In experiments on KN3 (I4/mcm), the volume is 16.62 Å³/atom (diffraction). According to GGA-PBE, tetragonal KN3 has a mean atomic volume of 17.5 A^3/atom. According to PBE+U, inverse spinel NiFe2O4 (Imma) has a mean atomic volume of 10.8 A^3/atom. Experimentally, AuI (P42/ncm) has a volume of 32.48 Å³/atom (diffraction). At the r²SCAN level, AuI (P4_2/ncm) shows a mean atomic volume of 34.7 A^3/atom. At the revTPSS level, 211 MAX phase Ta2AlC shows a mean atomic volume of 14.1 A^3/atom.